First-principles data

DFT-PBEsol gives a sheet of ordered TiS0.5Se1.5 a mean nearest-neighbor separation of 2.460 angstrom, an out-of-plane distance between the outermost atoms of 3.143 angstrom, a unit cell dimension a of 3.431 angstrom, a b lattice parameter of 5.965 angstrom and an average Ti-site bond length (6 nearest neighbors) of 2.500 angstrom.
DFT-PBEsol gives LiV2O4 (P2/m) a total magnetic moment per atom of 0.4 μ_B/atom.
DFT (LDA) gives Cd3S2Te (#156) (-3% biaxial strain in the (0001) plane) an energy difference ΔE with respect to the unstrained lattice of 15.18 meV/atom and a half-trace of the in-plane stress tensor (compression negative) of -2.942 GPa.
DFT-PBEsol gives CsTlCl3 (Fm-3m) (-1% biaxial strain in the (001) plane) a conduction-band effective mass of 0.24 m₀.
DFT-PBEsol predicts that ordered ZnS0.875Te0.125 (#156) (+2.4% uniaxial strain along [11-20], other dimensions held) has an energy difference ΔE with respect to the unstrained lattice of 3.830 meV/atom and a σ (uniaxial, tension positive) of 2.721 GPa.
DFT-PBE gives Ba3WS6 (Fm-3m) a volume per atom of 30 A^3/atom.
DFT-PBEsol predicts that YLuSi2O7 (#12) (-1% biaxial strain in the (100) plane) has a conduction-band effective mass of 0.48 m₀.
DFT-PBE predicts that In2BNAs2 (#156) has a volume per atom of 20 A^3/atom.
WC predicts that Cu2Cd3P10 (#160) (+1% uniaxial strain along [1-100], other dimensions held) (remark: doubtful) has a conduction-band effective mass of 0.22 m₀.
DFT-PBEsol predicts that ordered Sn0.5Ge0.5Se (#166) has a theoretical density of 6.081 g/cm3, a mean nearest-neighbor separation of 2.845 angstrom, a unit cell dimension a of 4.063 angstrom, a unit-cell parameter c of 20.01 angstrom and an average Se-site bond length (6 nearest neighbors) of 2.880 angstrom.
DFT-PBEsol predicts that InSbS3 (#12) has a calculated band gap of 0.9 eV.
DFT-PBE predicts that Cs2LaTa2O8 (#123) (-1.6% uniaxial strain along [100]) (remark: doubtful: the average over energy may be far from the value at the Fermi level itself, and can even change the other way) has a density of states N(E) averaged over approximately E_F ± 0.4 eV of 0.379 states/eV per atom.
GFN1-xTB (tight binding) gives diamond-cubic Ge (Fd-3m) a volume per atom of 24 A^3/atom. When Ge (Fd-3m) is measured, the volume is 22.64 Å³/atom (298 K, diffraction).
DFT-PBEsol gives NiAgIn (#156) (-1% uniaxial strain along [1-100]) a unit cell dimension a of 4.406 angstrom, a unit-cell parameter c of 5.530 angstrom, a theoretical density of 9.967 g/cm3, a mean nearest-neighbor separation of 2.671 angstrom, a min. Ni–1NN distance of 2.655 angstrom and a longest Ni–neighbour distance in the first coordination sphere of 3.254 angstrom.
PET-OMat-S (machine-learned potential) predicts that β-AgMgSb has an elastic tensor component C44 of 14.20 GPa, a Poisson's ratio (Hill) of 0.373, a longitudinal acoustic velocity (polycrystalline average) of 3.560 km/s, a polycrystalline transverse sound velocity of 1.603 km/s and a Debye temperature (elastic) of 189.7 K. Measurements on AgMgSb (I-4c2) find a transverse speed of sound of 1.715 km/s. Measurements on AgMgSb (phase not stated) find a longitudinal speed of sound of 3708 m/s, or 3.708 km/s (polycrystal).
r2SCAN+rVV10 predicts that MnP-type PdGe (#62) (remark: doubtful: the k-mesh, or the interpolation on it, may be too coarse) has a density of states N(E) averaged over approximately E_F ± 0.2 eV of 0.240 states/eV per atom.
PET-OMAD-S+D3(BJ) (machine-learned potential) gives ordered In0.5Ga0.5S0.5Se0.5 (#187) an elastic tensor component C44 of 12.73 GPa and a Poisson's ratio (Hill) of 0.279.
TASK predicts that NaLaTi2O6 (#123) has a calculated direct band gap of 3.008 eV.
PET-OMat-S (machine-learned potential) predicts that Ga2AlAsSb2 (#156) has a Hill shear modulus of 31.02 GPa, a Young's modulus E in the Hill approximation of 77.18 GPa, an elastic tensor component C11 of 96.81 GPa, an elastic tensor component C12 of 30.45 GPa, an elastic tensor component C13 of 23.27 GPa and an elastic tensor component C33 of 104.9 GPa.
DFT-PBEsol gives FeB-type HfSi a theoretical density of 10.28 g/cm3, a mean nearest-neighbor separation of 2.568 angstrom, a unit cell dimension a of 6.826 angstrom, a b lattice parameter of 3.759 angstrom, a unit-cell parameter c of 5.201 angstrom and an average Hf-site bond length (7 nearest neighbors) of 2.733 angstrom. In experiments on it, the density is 10.27 g/cm³ (FeB type) and a = 6.889, b = 3.772, c = 5.223 Å (diffraction, on the paper's own axes).
PBEsol+D3 predicts that gamma-Si3N4 (#227) (remark: doubtful: it includes the strain energy of another functional's geometry) has an energy difference ΔE with respect to the P31c phase of 3.26 meV/atom.
SevenNet-0+D3(BJ) (machine-learned potential) gives ordered Sc0.8Al0.2N (#166) (+3.6% shear strain between [11-20] and [1-100]) an energy difference ΔE with respect to the unstrained lattice of 4.635 meV/atom and a shear component of the stress tensor of 3.932 GPa.
MACE-MPA-0 (machine-learned potential) gives CoIrGeSi (#31) (remark: doubtful: it relaxed to a cell whose proportions differ from the given one's by over 8%) a volume per atom of 14 A^3/atom.
PBE+D3(BJ) predicts that InGa3Se3S (P3m1) (at 1 GPa) has a conduction-band effective mass of 0.11 m₀.